DFT results

Crystal	Symmetry	Case	Theory	Computed band gap E_g [eV]	experiment
alpha-quartz germania	P3_221, #154	-	GGA-PBE	3.09	band gap 6.6 eV (hexagonal, quartz type)
Si2CGe	R3m	+0.75% uniaxial strain along [11-20]	GGA-PBE	0.00	-
GeSi4C5	Cm, #8	biaxially strained by +4.5% in the (100) plane, cell otherwise fixed	r²SCAN	0.00	-
2H-WSSe	P6_3mc, #186	-	GW (G0W0@PBE)	1.21	WSSe (P3m1): optical gap 1.9 eV (film, 1 layer, 0 K, photoluminescence)
palladium ditelluride	-	2D slab, biaxial strain ε_∥ = -2%	HSE06@PBE	1.82	-
Bi2PbHfO6	R-3, #148	3 GPa	GGA-PBE	1.13	-
SiGe	P3m1	-2% uniaxial strain along [0001]	HSE06	0.92	Si0.5Ge0.5 (alloy, amorphous): optical gap 1.45 eV (film, hydrogenated a-Si,Ge:H, about 50 at.% Ge, glow discharge, Tauc plot)
In8Se7S	Pm, #6	-	HSE06@PBE	1.09	-
B1 lithium chloride	-	(001) in-plane biaxial strain of +1%	GGA-PBE	6.12	unstrained LiCl (rock salt, Fm-3m): band gap 9.4 eV (mostly low-temperature values)
indium arsenide	P4/mmm, #123	fixed InSb cell	GGA-PBEsol	0.00	unstrained InAs (zincblende, F-43m): band gap 0.35 eV (300 K)
3C-SiC	F-43m	+1% uniaxial strain along [001]	HSE06@PBE	2.20	unstrained SiC (3C, F-43m): band gap 2.23 eV
PZT 50/50	P4mm, #99	(001) in-plane biaxial strain of -1%	mBJ	2.43	-
HfZr2TiN4	Cmmm, #65	-	LDA	0.00	-
Hg6Se3TeS2	P2, #3	-	HSE06@PBE	1.16	-
K2PbSnICl5	Pmmm, #47	-	HSE06	1.81	-
B11 TiAg	P4/nmm, #129	biaxially strained by +1.5% in the (001) plane, cell otherwise fixed	PW91	0.00	-